Simulation summary

formula	symmetry	method	volume [Å³ per atom]	observed
Sr$_{5}$Sn$_{2}$Te$_{2}$	#64	r²SCAN+rVV10	35.3	-
dizinc titanate	#227	DFT-r2SCAN	10.7	Zn2TiO4 (P4322): volume = 10.81 Å³/atom (diffraction)
Cu2NiO4	I41/a	r²SCAN+U	9.6	-
GeWO$_{4}$	#15	r²SCAN+U	12.7	-
ZrNb$_{2}$Mn$_{9}$	#166	DFT-r2SCAN	14.9	-
Sr$_{3}$Rh$_{2}$Zn$_{3}$	#62	DFT-r2SCAN	23.9	-
Ca$_{3}$AgIn	#63	DFT-r2SCAN	30.0	-
Ba$_{2}$NiAs$_{2}$	#12	r²SCAN+rVV10	27.2	-
SrCaTi$_{2}$Ge$_{2}$O$_{10}$	#4	DFT-r2SCAN	12.4	-
RhZn$_{3}$	#139	DFT-r2SCAN	13.5	-
Ca$_{8}$Ag$_{2}$Si	#8	DFT-r2SCAN	33.7	-
KNaCmTaO$_{5}$	#129	DFT-r2SCAN	15.0	-
CsGaNpBr$_{6}$	#149	r²SCAN+rVV10	41.0	-
MnPt$_{3}$	#194	DFT-r2SCAN	15.0	MnPt3 (Pm-3m): volume = 14.83 Å³/atom (diffraction)
BaSrYNbO$_{6}$	#2	DFT-r2SCAN	14.6	-
BaPb$_{3}$O$_{4}$	#190	DFT-r2SCAN	21.0	-
cadmium dibromide	#166	r²SCAN+rVV10	28.7	-
Y2InSn3	Cmmm	DFT-r2SCAN	25.9	-
PrCdGa	#189	DFT-r2SCAN	24.1	-
Zr2FeNiIr2Al2	P-4m2	DFT-r2SCAN	15.1	-
Cu13Ge3WS16	P-43n	DFT-r2SCAN	17.9	volume = 18.10 Å³/atom (293 K, diffraction)
C8H10FNO4	C2	r²SCAN+rVV10	8.5	volume = 8.82 Å³/atom (150 K, diffraction)
Ac2SiBr2	P-3m1	r²SCAN+rVV10	36.1	-
PaCu$_{4}$Ag	#216	DFT-r2SCAN	14.9	-
silver bismuth diselenide	#43	r²SCAN+rVV10	24.9	AgBiSe2 (R-3m): volume = 24.77 Å³/atom (diffraction)
La$_{8}$Ni$_{2}$C	#12	DFT-r2SCAN	30.3	-
CaLuAuTe3	P21/m	r²SCAN+rVV10	28.4	-
K$_{2}$SrHfH$_{8}$	#82	DFT-r2SCAN	14.3	-
DyPdGe	#44	DFT-r2SCAN	19.3	-
K$_{2}$BaCdBr$_{6}$	#146	r²SCAN+rVV10	36.5	-
Mg$_{14}$NiCu	#38	DFT-r2SCAN	20.5	-
Y$_{2}$ZrPd$_{3}$Al$_{3}$	#38	DFT-r2SCAN	19.1	-